Compound & Space group & Case & Theory & Remark & Result & measured \\
\hline
rock salt RbCl & Fm$\bar{3}$m, No. 225 & - & r²SCAN & - & volume per atom 36.2 Å^3/atom & volume 35.63 Å³/atom (diffraction) \\
Ta$_3$VN$_4$O$_4$ & Cm, No. 8 & -3% uniaxial strain parallel to [010] & SevenNet-l3i5+D3(BJ) (machine-learned potential) & - & volume per atom 13.1 Å^3/atom & - \\
beta-Y2Si2O7 & C2/m & +0.5% uniaxial strain along [010] & GGA-PBE & without LO-TO splitting & highest-frequency Γ mode without LO–TO splitting 1042 cm^-1 & - \\
CsCoCl3 & P63/mmc & no spin & AM05 & - & computed bandgap 0.00 eV & - \\
CoNiB & Fmmm, No. 69 & - & LDA & - & net magnetization 0.11 μB/atom & - \\
WMoS$_2$Se$_2$ & P$\bar{3}$m1, No. 164 & +1% uniaxial strain parallel to [1$\bar{1}$00] & r2SCAN+D3(BJ) & doubtful & effective mass of electrons 0.71 m0 & - \\
monoclinic HfO$_2$ & - & ε$_{biax}$ = +1% in the (001) plane & GGA-PBE & - & volume per atom 11.9 Å^3/atom & unstrained HfO2 (P21/c): volume 11.53 Å³/atom (diffraction) \\
SnGeSeTe & R3m, No. 160 & - & LDA & - & lowest optical phonon frequency at Γ (imaginary shown as negative) 74.14 cm^-1 & - \\
WReS$_2$Te$_2$ & P3m1, No. 156 & - & rVV10 & - & volumetric mass density 8.590 g/cm^3; mean distance to the closest neighbouring atom 2.548 Å; lattice constant a 3.372 Å; lattice parameter c 13.53 Å; average of the 6 shortest interatomic distances from the Re site 2.608 Å & - \\
TaRuAgCo & Pmmm, No. 47 & - & PET-OMat-S (machine-learned potential) & - & volume per atom 14.6 Å^3/atom & - \\
violarite (FeNi2S4) & Fd-3m & - & LDA & - & density of states N(E) averaged over approximately E$_F$ ± 0.4 eV 0.544 states/eV per atom & - \\
EuAgO$_2$ & R$\bar{3}$m, No. 166 & - & LDA & - & computed bandgap 0.00 eV & - \\